monoclinic Co₅NiAl₆ [P2/m], Fe on the Al site (site 3 of 3), 1 out of 18
functional: DFT-PBEsol
density of states within about 0.4 eV of the Fermi level: 0.545 states/eV per atom
spin polarisation near the Fermi level: 2.15 %
net spin moment of the cell: 5.718 μB
largest spin moment on one atom: 2.760 μB

orthorhombic W₂SiC [Pmm2]
functional: DFT-PBEsol
density of states within about 0.4 eV of the Fermi level: 0.528 states/eV per atom
shear modulus (Hill average): 99.95 GPa
Young's modulus (Hill average): 266.4 GPa
Poisson's ratio (Hill average): 0.333
longitudinal speed of sound in a polycrystal: 5.511 km/s
transverse speed of sound in a polycrystal: 2.761 km/s

tetragonal MoCu [P4/mmm], (110)-oriented surface, t_film = 9.1 Å
functional: HISS
remark: doubtful: it includes the strain energy of another functional's geometry
surface energy: 2.49 J/m²

Ba2CdAsBi [Cmc21]
functional: TASK
hole mass (harmonic mean over directions): 0.355 m_e

rhombohedral Cd₂Zn₃STe₄ [R3m], (112̄0)-oriented surface, t_film = 6.5 Å
functional: DFT-HSE06
electron affinity: 3.40 eV

W2Co3Cu3 [R32]
functional: DFT-PBEsol
formation energy: 0.15 eV per atom

tetragonal Zr₂N₂O [I4/mmm], (100)-oriented surface, t_film = 10.0 Å
functional: vdW-DF2
ionization energy: 5.10 eV

tetragonal MgPt₅Pd₂ [I4/mmm]
functional: HSE12
density of states within about 0.2 eV of the Fermi level: 0.604 states/eV per atom

tetragonal Sr₂MgIr₄Sn₃ [P4̄m2]
functional: DFT-r2SCAN
formation energy: -0.53 eV per atom

Mg2MoWSe8 [P2]
functional: DFT-PBEsol
formation energy: -0.43 eV per atom

cubic W₆IrCo [Pm3̄], neutral Co-on-Ir antisite defect, 32-atom simulation cell
functional: PBEsol+DMFT
largest lasting moment of a d shell in the paramagnet: 0.567 μB
largest instantaneous moment of a d shell: 1.554 μB

Cu3Nb2O8 [P-1], Cl substituting for O (site 3 of 4), 12.5% Cl
functional: HISS
remark: not the ground state; doubtful
theoretical widest gap near the Fermi level: 1.583 eV
lab value: Cu3Nb2O8 (P-1): band gap = 2.5 eV (film, 145 nm, 295 K, UV-vis absorption edge)

tetragonal Hf₃Mn₂Pd [P4/mmm], (110)-oriented surface, t_film = 9.0 Å
functional: DFT-PBEsol
work function: 4.26 eV

orthorhombic Hf₂Ti₂Al₃ [Cmmm], neutral Hf-on-Ti antisite defect, 28-atom simulation cell
functional: DFT-r2SCAN
largest shift of a host atom: 0.092 Å

ZnGeO₃ ilmenite, Mn on the Zn site, 1 out of 8
functional: DFT-r2SCAN
substitution energy: -0.64 eV

trigonal Ta₂NbCN₂ [P3m1], (112̄0)-oriented surface, t_film = 7.4 Å
functional: DFT-PBEsol
work function: 4.37 eV

hexagonal MgTi₄InC₂ [P6̄m2], Pb on the Mg site, 1 out of 4
functional: PET-MAD-S 1.6 (machine-learned potential)
substitution energy: -1.24 eV

hexagonal MgZr₃C₂ [P6₃/mmc], neutral interstitial Ar atom, 36-atom simulation cell
functional: MGGAC
density of states within about 0.4 eV of the Fermi level: 0.437 states/eV per atom

tetragonal Ru₂Co₈In₅Ga [I4/mmm]
functional: PET-OMat-S (machine-learned potential)
formation energy: 0.15 eV per atom

trigonal FrAgSnCl₆ [P312]
functional: HISS
bulk modulus: 13 GPa

half-Heusler TiIrAs [F-43m]
functional: r²SCAN+SOC
formation energy: -0.96 eV per atom

tetragonal AgCu₅Zn₄ [P4/mmm], (110)-oriented surface, t_film = 6.2 Å
functional: DFT-PBEsol
remark: doubtful: the cells may differ in a second way, such as a distortion that only some of them made, so their differences needn't come from the stated change
surface energy: 1.33 J/m²

Ga2Al5Sb7 [I-4m2], neutral Sb vacancy (site 4 of 4), 28-atom cell, from the pure elements
functional: SG4
remark: doubtful: it includes the strain energy of another functional's geometry
formation energy: 2.90 eV

Zr2NbPd [P4/mmm], (110) surface, 4.7 Å film
functional: DFT-HSE06
theoretical band gap: 0.00 eV

ScPdCu [Cmcm], (100) surface, 4.2 Å film
functional: DFT-HSE06
work function: 4.04 eV

hexagonal La₃RhAg₂In₃ [P6̄2m], (101̄0)-oriented surface, t_film = 6.5 Å
functional: DFT-r2SCAN
remark: doubtful
density of states within about 0.2 eV of the Fermi level: 0.825 states/eV per atom

orthorhombic Fe₂Co₅Si [Pbam], neutral Si-on-Fe antisite defect, pure-element reservoirs, 32-atom supercell
functional: r²SCAN+rVV10
formation energy: -0.69 eV

HgSnSe [Cmme], neutral Se-on-Sn antisite, 24-atom cell, from the pure elements
functional: DFT-HSE06
remark: doubtful: it includes the strain energy of another functional's geometry
formation energy: 1.82 eV

monoclinic YScN₂ [P2/m], O on the N site (site 2 of 4), 1 out of 12
functional: MACE-MPA-0 (machine-learned potential)
substitution energy: -3.51 eV

Sn2InSbTe5 [P21], Cd substituting for Sb, 1 in 4
functional: vdW-DF
remark: doubtful: it includes the strain energy of another functional's geometry
substitution energy: -0.02 eV

tetragonal SrCuRhSb₂ [P4/nmm]
functional: WC
formation energy: -0.57 eV per atom

monoclinic Ga₇AlN₆P₂ [Cm], C on the P site (next to 1 Al and 3 Ga), 1 out of 4
functional: DFT-r2SCAN
lattice constant a: 12.34 Å
lattice constant b: 3.250 Å
lattice constant c: 11.49 Å
mean distance from the doped site to its 4 nearest neighbours: 1.989 Å
change in volume per atom: -3.621 %